With DFT-PBEsol, we obtain for the (1 0 0) ordered Zr0.5Ti0.5Si surface in P21/m, No. 11 (5.1 Å thick) an E_surf of 2.02 J/m^2.
Calculations on a free-standing 2D crystal of InAgI4 in P2/m, No. 10 (2-layer) with HSE06@PBE yield a theoretical Eg of 1.44 eV.
Calculations on P substituting for S (site 1 of 3) in TaWS3Se in P3m1 (16.7% P) with PBE+D3(BJ) yield a density of states within about 0.4 eV of the Fermi energy of 0.255 states/eV per atom.
With DFT-r2SCAN, we obtain for In6PAs5 in P3m1, No. 156 a theoretical energy separation between the highest filled and lowest empty states of 0.198 eV.
Calculations on neutral H at an interstitial site (H_i) in GeSi5C6 in P3m1, No. 156 (pure-element reservoirs, 48-atom supercell) with DFT-PBE yield a formation energy of 2.61 eV.
Calculations on a neutral Te antisite on the Se site (TeSe) in ZrSeTe in P-6m2, No. 187 (pure-element reservoirs, 24-atom supercell) with rSCAN (remark: doubtful: it includes the strain energy of another functional's geometry) yield a formation energy of 0.83 eV.
Calculations on a neutral P-on-Ga antisite (next to 2 As and 2 P) in Ga2PAs in F-43m (32-atom cell, from the pure elements) with SevenNet-l3i5 (machine-learned potential) yield a formation energy of 1.80 eV.
With r2SCAN+rVV10, we obtain for PbSb2O6-type SrSb2O6 in P-31m, No. 162 a V/N of 14.3 Å³ per atom. Measurements on it find a volume of 14.35 Å³/atom (294 K, diffraction).
Calculations on the (1 0 0) GaAl2PAs2 surface in Imm2, No. 44 (5.9 Å thick) with DFT-PBEsol yield an E_vac − E_CBM of 5.11 eV.
Calculations on MoHfSi2C4 in P3m1, No. 156 with DFT-PBEsol yield a density of states within about 0.4 eV of the Fermi energy of 0.284 states/eV per atom.
Calculations on the (0 1 0) In2MgSb surface in Cm, No. 8 (8.2 Å thick) with PBE+D3(BJ) yield a density of states within about 0.2 eV of the Fermi energy of 0.371 states/eV per atom.
Calculations on a neutral N interstitial in Sc2InN3 in P-3m1 (under +3% of biaxial strain in the (0001) plane ({111} on the underlying cubic axes), 24-atom cell, from the pure elements) with DFT-r2SCAN yield a formation energy of 3.32 eV.
With DFT-PBEsol, we obtain for the (11-20) GeSiC surface in P3m1, No. 156 (4.9 Å thick) a density of states within about 0.2 eV of the Fermi energy of 0.455 states/eV per atom.
With WC, we obtain for Zn3CdO4 in P-43m a V/N of 12.8 Å³ per atom.
Calculations on the (0 1 0) SnS surface in Pnma, No. 62 (4.0 Å thick) with DFT-PBEsol yield a mean nearest-neighbour distance of 2.551 Å, a slab thickness d between the centres of the outermost atoms of 1.947 Å and a shortest nearest-neighbor distance of 2.551 Å.
With DFT-r2SCAN, we obtain for the (1 1 0) L21 AlMn2V surface (6.1 Å thick) (remark: doubtful) a density of states within about 0.2 eV of the Fermi energy of 0.542 states/eV per atom, a near-EF spin polarization of -13.05 % and a largest atomic spin magnetic moment of 3.205 Bohr magnetons.
Calculations on the (11-20) NiAs-type AlAs surface (7.5 Å thick) with DFT-PBEsol yield an E_surf of 0.62 J/m^2.
Calculations on a free-standing 2D crystal of rhombohedral Bi2Se3 in R-3m, No. 166 (2-layer) with HSE06@PBE yield an ionisation energy of 5.92 eV.
With DFT-PBEsol, we obtain for a thin film exposing the (11-20) face of PtK2C2 (thickness ≈ 10 Å, indices referred to the ordered cell, Cs substituted for the outermost K) an E_vac − E_CBM of 1.10 eV.
Calculations on a free-standing 2D crystal of rhombohedral WS2 (layer number N = 1) with optB88-vdW yield an effective mass of electrons of 0.34 m₀.
With LAK, we obtain for the (0 1 0) Cd4BeSe2Te3 surface in Cm, No. 8 (6.5 Å thick) a theoretical Eg of 2.09 eV.
With DFT-r2SCAN, we obtain for a neutral In vacancy (site 2 of 2) in In2GaSb3 in P3m1 (24-atom cell, from the pure elements) a formation energy of 2.72 eV.
Calculations on the (1 1 0) ordered In0.5Al0.5N surface in I-42d, No. 122 (10.0 Å thick) with rev-vdW-DF2 yield a theoretical lowest direct band-gap energy E_dir of 1.209 eV. As measured, In0.5Al0.5N (alloy, wurtzite, P63mc) has an optical gap of 2.56 eV (film, sputtered on sapphire, degenerate n-type 10^20-10^21 cm-3, Burstein-Moss shifted).
With DFT-r2SCAN, we obtain for ordered Cd0.5Zn0.5S in P-4m2, No. 115 a lattice parameter a of 3.956 Å and a lattice parameter c of 5.705 Å.